With HSE06, we obtain for CuGaCl4 (I-4) a calculated band gap of 3.94 eV.
Calculations on MoFe3Si2 (P4/mmm) (+1.6% uniaxial strain along [001]) with MS-B86bl yield an electronic DOS in a window of about ±0.2 eV centered on the Fermi energy of 0.444 states/eV per atom, a strain energy of 3.194 meV/atom and a tension-positive uniaxial stress of 5.684 GPa.
With r2SCAN+D3(BJ), we obtain for BN (F-43m) (+1% uniaxial strain along [001]) a cell volume per atom of 5.9 Å3/atom. Experimentally, unstrained BN (F-43m) has a volume of 5.91 Å³/atom (diffraction).
Calculations on VRh (P2/m) with vdW-DF3-opt1 yield an electronic DOS in a window of about ±0.4 eV centered on the Fermi energy of 0.820 states/eV per atom.
Calculations on Sc2GeTe (P63/mmc) with r2SCAN+SOC yield a formation enthalpy of -1.22 eV/atom.
Calculations on NaBaSF (P4/nmm) (+3.6% uniaxial strain along [001]) with RS-DDH yield a calculated band gap of 5.26 eV.
Calculations on Rh5Pt (Cmmm) with PBEsol yield a cell volume per atom of 13.7 Å3/atom.
With PBEsol, we obtain for Sr2Mn2OTe2F2 (I4/mmm) (remark: without LO-TO splitting) a top zone-centre optical mode of 331 cm^-1.
Calculations on BeO (P42/mnm) (+1.5% uniaxial strain along [100]) with LDA (remark: without LO-TO splitting) yield a top zone-centre optical mode of 986 cm^-1. As measured, unstrained BeO (bromellite, P63mc) has a highest zone-centre phonon of 1097 cm⁻¹ (Raman).
Calculations on CuAg2C3N3SeS2 (Cm) with BLYP+U+D3(BJ) yield an electron effective mass of 0.54 m0.
Calculations on BaMg2AsBi (P3m1) with r²SCAN yield a mass density of 5.121 g/cm³, a mean NN distance of 2.897 Å, a cell length a of 4.680 Å, a c lattice constant of 8.032 Å and an average of the 12 shortest interatomic distances from the Ba site of 3.771 Å.
With r²SCAN, we obtain for Pt2CoIn (P4/mmm) a mass density of 15.08 g/cm³, a mean NN distance of 2.777 Å, a cell length a of 4.032 Å, a c lattice constant of 3.820 Å and an average of the 12 shortest interatomic distances from the Co site of 2.802 Å.